DFT (r2SCAN) gives the sodium beryllium oxide Na2Be3O4 [R32, no. 155] (remark: without LO-TO splitting) an ω_max(Γ) of 1028 1/cm.
r²SCAN+rVV10 predicts that ordered K0.5Na0.5TlTe2 [I422, no. 97] has an E_form of -0.6 eV atom⁻¹.
DFT (r2SCAN) predicts that the calcium palladium germanide Ca2Pd2Ge [Fdd2, no. 43] has a volumetric mass density of 5.67 g/cm³, an energy relative to competing phases of -17 meV atom⁻¹, an E_coh of 4.07 eV atom⁻¹ and a N(EF) of 0.23 per eV per atom.
DFT (r2SCAN) predicts that RhSbTe [P21/c, no. 14] has a calculated energy band gap of 0.0 eV.
DFT (r2SCAN) gives the copper palladium selenide Cu2Pd3Se4 [P21/c, no. 14] a net spin moment of 0.0 Bohr magnetons per atom.
DFT (r2SCAN) predicts that the manganese nickel germanide MnNiGe [F-43m, no. 216] has a net spin moment of 1.1 Bohr magnetons per atom.
rev-vdW-DF2 gives beta-AuSe [C2/m, no. 12] a V/N of 23 Å³/atom. When it is measured, the volume is 23.02 Å³/atom (diffraction).
phonons alone in PBEsol, at 300 K predicts that ordered Ba0.5Sr0.5Pt [Pmma, no. 51] has a 300 K mean free path of conduction electrons of 14.9 nm.